First-principles data

compound  space group  case  theory  remark  volume [Å³ per atom]  expt.
CrRu2Rh6  C2/m  -1.2% biaxial strain in the (001) plane  SevenNet-0 (machine-learned potential)  -  13.9  -
In4AlP4Sb  Imm2  at 1 GPa  GGA-PBEsol  -  25.5  -
trigonal GaAl₂As₃  P3m1  -  r²SCAN  -  22.8  -
hexagonal germanium (Ge)  P6₃/mmc  -  PET-OMAD-S (machine-learned potential)  -  18.4  Ge (Fd-3m): volume 22.64 Å³/atom (298 K, diffraction)
tetragonal MgLi₂GeSe₄  I-42m  -  N12  -  23.7  -
tetragonal RuPdSi  P4/nmm  -  MS-PBEl  doubtful: it relaxed to a cell whose proportions differ from the given one's by over 8%  14.4  -
Nb₂AlC MAX phase  -  -  GGA-PBEsol  -  14.3  -
AlGaIn6N6As2  Cm  -  r²SCAN  -  16.8  -
triclinic Ag₃AuCd₂O₈  P-1  -  r²SCAN  -  12.5  -
tetragonal Pb₂Mg₂SeTe₃  P-4m2  -  LAK  -  39.1  -
monoclinic Ir₂NiCu₂Al₅  Cm  (010) plane strained biaxially by -3%  PET-OMAD-S (machine-learned potential)  -  13.6  -
cubic Sr₆N₂BiAs  Fm-3m  -  PET-OMAD-S+D3(BJ) (machine-learned potential)  -  25.5  -